MgZr2O5 (Cmcm), (001) surface, 15.6 Å film / HSE06@PBE / ionization potential (IP): 6.61 eV
AlGaP2 (R3m), neutral aluminum-on-phosphorus antisite defect (next to 3 Ga and 1 P), cell size N_atoms = 28 / r²SCAN+rVV10 / total spin magnetic moment of the cell: 1.991 μ_B / largest local magnetic moment (spin contribution): 0.137 μ_B
AgCdPO4 (Cmcm) / GGA-PBEsol / formation energy from the elements: -1.57 eV per atom
Mo2W2S7Se (Cm) / PBE+D3(BJ) / lattice parameter along the a axis: 25.05 Å / lattice parameter b: 3.167 Å / unit cell dimension c: 5.482 Å
NiAs-type MoN (P63/mmc), (10-10) surface, 10.0 Å film / LDA / E_surf: 1.81 J/m²
rutile HfO2, (001) surface, d_slab = 6.4 Å / HSE06@PBE / calculated energy gap: 5.84 eV; vs observed: bulk HfO2 (phase not stated): band gap 5.78 eV
AuPdTi2 (Pmm2), gallium atom occupying a gold lattice site, dopant: Ga, 25% / GGA-PBEsol / mean density of states in a window of roughly ±0.4 eV centred on EF: 1.076 states/eV per atom
Zr3HfO8 (Immm), (010) surface, d_slab = 6.9 Å / GGA-PBE / E_surf: 0.67 J/m²
AlSc2Y3N6 (P3m1), carbon atom occupying a nitrogen lattice site (site 2 of 6), dopant: C, 5.56% / GGA-PBE (remark: doubtful: the moment doesn't fit the electron count, so bands are partly filled on this k-mesh) / total spin magnetic moment of the cell: 0.803 μ_B / largest local magnetic moment (spin contribution): 0.216 μ_B
SrCaIr3O8 (R3m), neutral Ca-on-Ir antisite, 26-atom cell / r²SCAN / mean density of states in a window of roughly ±0.4 eV centred on EF: 0.525 states/eV per atom
Ta3Te5S, 2D slab / GGA-PBE (remark: doubtful: it includes the strain energy of another functional's geometry) / formation energy from the elements: -0.40 eV per atom
B3 ZnO / PET-OMAD-S+D3(BJ) (machine-learned potential) / polycrystalline P-wave velocity: 5.818 km s⁻¹ / isotropic aggregate VS: 2.493 km s⁻¹ / elastic Debye temperature θD: 370.7 K; vs observed: ZnO (P63mc): longitudinal speed of sound 5.96 km/s (Voigt-Reuss-Hill average of measured elastic constants), transverse speed of sound 2945 m/s (single crystal, thickness shear mode), Debye temperature 419 K (298 K, from elastic constants, sound velocities)
Al2Ga3P3As2 (Cm) / GGA-PBEsol (remark: doubtful: it includes the strain energy of another functional's geometry) / formation energy from the elements: -0.41 eV per atom
CdZnS2 (P-4m2), neutral S interstitial, 32-atom cell, from the pure elements / PET-OMat-S (machine-learned potential) / formation energy: 1.59 eV
ScGe2SbTe5 (P3m1) / r²SCAN (remark: doubtful: it includes the strain energy of another functional's geometry) / formation energy from the elements: -0.42 eV per atom
AlCuNb2 (Pmmm), neutral niobium-on-aluminum antisite defect, 32-atom host supercell, chemical potentials taken from the elemental phases / GGA-PBEsol / formation energy: 1.13 eV
Co2Fe3Ti (Cmmm), (100) surface, d_slab = 8.0 Å / AM05 (remark: doubtful) / net magnetic moment μ: 1.61 Bohr magnetons per atom
alpha-cristobalite SiO2 (P41212) / TPSS (remark: doubtful: it includes the strain energy of another functional's geometry) / formation energy from the elements: -2.89 eV per atom; vs observed: formation enthalpy -909.5 kJ/mol (α-cristobalite, 298 K)
FePtNi2 (Pmmm), (110) surface, 4.1 Å film / LDA / mean density of states in a window of roughly ±0.2 eV centred on EF: 1.149 states/eV per atom / spin polarization ratio near the Fermi energy: -55.92 % / largest local magnetic moment (spin contribution): 2.828 μ_B
SnZrTe4 (P2/m), 2D slab, thickness of 2 layers / PBE+D3(BJ) / work function: 5.18 eV
CdI2-type SnSe2, 2D slab, thickness of 3 layers / HSE06@PBE / ionization potential (IP): 6.34 eV
InAlAsSb (R3m), Ga substituting for In, 1 in 7 / r²SCAN+rVV10 (remark: doubtful: it includes the strain energy of another functional's geometry) / substitutional energy: 0.07 eV
cubic perovskite RbMgF3 (Pm-3m), neutral Mg vacancy, 35-atom cell, from the pure elements / GGA-PBE / formation energy: 11.81 eV
SnTi5N6 (C2/m), neutral titanium vacancy (site 3 of 3), cell size N_atoms = 24 / r²SCAN / mean density of states in a window of roughly ±0.4 eV centred on EF: 0.354 states/eV per atom
Sc3Al2InN6 (Cm) / PET-OMat-S (machine-learned potential) / arithmetic mean of the Voigt and Reuss shear moduli: 128.1 GPa / Young's modulus (Voigt–Reuss–Hill average): 314.9 GPa / highest Γ-point phonon frequency of the simulation cell: 702.0 cm⁻¹ / energy relative to the composition-weighted average of ScInN2 and ScAlN2 in their C2/m forms: 27.80 meV per atom / isotropic Poisson ratio (VRH): 0.229 / polycrystalline P-wave velocity: 8.584 km s⁻¹
CuSe2 (Pa-3), (001) surface, d_slab = 6.0 Å / GGA-PBE / work function: 5.18 eV
CdI2-type HfS2, 2D slab, thickness of 4 layers / SevenNet-0+D3(BJ) (machine-learned potential) / cleaving energy: 0.44 J/m²
AlGa2Li3S6 (C2/m) / GGA-PBEsol / volume: 16.0 Å3/atom
SnSiO4 (Pmn21), (100) surface, 7.4 Å film / PBE+D3(BJ) / conduction band minimum below the vacuum level: 5.74 eV
NiPdGe2 (Pmn21), (100) surface, 8.8 Å film / GGA-PBE / nearest-neighbor distance averaged over all atoms: 2.404 Å / slab thickness between the outermost nuclei: 6.959 Å / minimum atomic pair distance r_min: 2.306 Å
Ga3AlAs4 (Pm-3m) / PET-OMat-S (machine-learned potential) / compression modulus: 68 GPa
HfZrGeSiO8 (Pmmm) / GGA-PBE / isotropic aggregate VS: 4.026 km s⁻¹ / elastic Debye temperature θD: 598.6 K